Computed values

HSE gives triclinic CdAg2SiTeSe3 (P1, No. 1) a computed band gap of 1.6 eV.

HSE gives triclinic WSrN3 (P1, No. 1) a computed band gap of 2.0 eV.

r²SCAN predicts that orthorhombic PtY2 (Pnma, No. 62) has a formation energy of -1.0 eV/atom.

r²SCAN gives the (100) surface of Nd3ZnN (Pm-3m) (remark: on the Nd2N side of (100), next to Nd) a barrier to splitting adsorbed H2 in r2SCAN of 0.19 eV, a transition-state energy for splitting H2 in r2SCAN of -0.04 eV and an energy of H2's fragments side by side in r2SCAN of -1.28 eV.

r²SCAN (on a learned potential's structures, which DFT didn't relax again where its forces were small, with any size correction from that potential's own relaxations) predicts that triclinic Mg4GeN4 (P-1, No. 2) (ion: Cu, by: interstitial, directions: 1) has a migration barrier for interstitial Cu along the easiest path of 1.104 eV.

r²SCAN gives the sodium interstitial (Na(i)) in hexagonal YCoC6N6 (P6_3/mmc, No. 194) a binding energy of one added Na atom of 0.30 eV, a voltage for one added Na atom of 0.30 V, a volume that one added Na atom takes up of 11.2 Å³ and a change of the cell's net moment with one Na atom added of 1 μB.

r²SCAN+rVV10 gives orthorhombic Tl3AsSe4 (Pnma, No. 62) a shear modulus of 7 GPa and a Young's modulus of 19 GPa.

RPBE predicts that a (110)-oriented surface of cubic NiYbH3 (Pm-3m, No. 221) has an adsorption energy of H by RPBE of -0.55 eV.

r²SCAN gives ZrCu2Si2 (I4/mmm) a density of 6.40 g/cm³, an energy above competing phases of -15 meV/atom, a cohesive energy of 5.06 eV/atom and a states at Fermi level of 0.20 per eV per atom.

r²SCAN+rVV10 predicts that a (0001)-oriented surface of rhombohedral ScCu3Se3 (R-3, No. 148) (remark: about 0.8 eV less on a face of like energy) has a semilocal electron affinity of 4.54 eV and a semilocal ionisation energy of 5.55 eV.

HSE06+D3 gives Li2TiBr6 (R-3) a computed least direct gap of 2.60 eV, a computed band gap with spin-orbit coupling of 2.40 eV, a density of 4.18 g/cm³ and an energy above competing phases of -6 meV/atom.

r²SCAN+rVV10, against HSE06's band edges predicts that As on Se's site in Sc2GeSe4 (Fd-3m) has a defect's deepest level, from the nearer band edge of 0.20 eV, a defect's donor level, below the conduction-band bottom of 1.08 eV, a defect's acceptor level, above the valence-band top of 0.20 eV, a defect's classical barrier to capture of 1.13 eV and a peak energy of the acceptor's emission of 0.88 eV.

r²SCAN predicts that PbLu2O2 (I4/mmm) has a magnetic moment of 0.0 μB/atom.

Experimentally, SnZrS3 (Pnma) has a band gap of 1.16 eV (powder, optical measurement). HSE06+D3 predicts that orthorhombic SnZrS3 (Pnma, No. 62) has a computed band gap of 1.3 eV.

r²SCAN gives hexagonal SnHf2B (P6_3/mmc, No. 194) a volume of 19 Å³/atom.

r²SCAN predicts that a (021)-oriented surface of orthorhombic NiY3 (Pnma, No. 62) has a work function of 3.2 eV.

r²SCAN+rVV10, against HSE06's band edges gives the iron interstitial (Fe(i)) in tetragonal SnCd2GeAs4 (I-4, No. 82) a defect's deepest level, from the nearer band edge of 0.18 eV.

r²SCAN gives C15 Ni2Gd a formation energy of -0.3 eV/atom.

r²SCAN gives tetragonal ZrCO4 (I4_1/amd, No. 141) (no spin) a volume of 9 Å³/atom.

When In6Se7 (P21/m) is measured, the smallest direct gap is 0.77 eV (300 K, microthermoreflectance) and the band gap is 0.73 eV (300 K, microtransmittance). HSE gives monoclinic In6Se7 (P2_1/m, No. 11) a computed least direct gap of 0.42 eV and a computed band gap with spin-orbit coupling of 0.42 eV.

PBE0 predicts that monoclinic Ba7YbO16 (Cm, No. 8) (remark: the magnetic order is undecided) has a magnetic moment of 0.1 μB/atom.

r²SCAN+rVV10 predicts that tetragonal La5PS4 (I4/mmm, No. 139) has a density of 5.51 g/cm³, an energy above competing phases of 10 meV/atom, a cohesive energy of 6.06 eV/atom and a states at Fermi level of 0.46 per eV per atom.

r²SCANh predicts that triclinic Mo3OsSc17O36 (P1, No. 1) has a density of 4.72 g/cm³ and an energy above competing phases of 39 meV/atom.

r²SCAN+U gives orthorhombic MnNi6O8 (Cmmm, No. 65) a magnetic moment of 0.2 μB/atom.

r²SCAN gives tetragonal Cr2V3 (I4/mmm, No. 139) a mean energy of a set of vacancies of 2.60 eV.

r²SCAN+rVV10 gives a (201)-oriented surface of monoclinic In4Se3S2 (C2/m, No. 12) a surface energy of 0.4 J/m2.

RPBE gives a (011)-oriented surface of orthorhombic Pd4GeSb (Pnma, No. 62) a work function of 4.3 eV.

r²SCAN+rVV10 predicts that tetragonal Ru2RbS2 (I4/mmm, No. 139) has a volume of 20 Å³/atom.

r²SCAN predicts that a (011)-oriented surface of orthorhombic ZnPdSc (Cmcm, No. 63) has a surface energy of 1.4 J/m2.

r²SCAN gives orthorhombic LaAsS (Pnma, No. 62) a shear modulus of 48 GPa and a Young's modulus of 118 GPa.

r²SCAN predicts that cubic SnZr3O8 (P-43m, No. 215) has a formation energy of -3.2 eV/atom.

r²SCAN+U predicts that BaV2O6 (C222) has a computed least direct gap of 3.24 eV.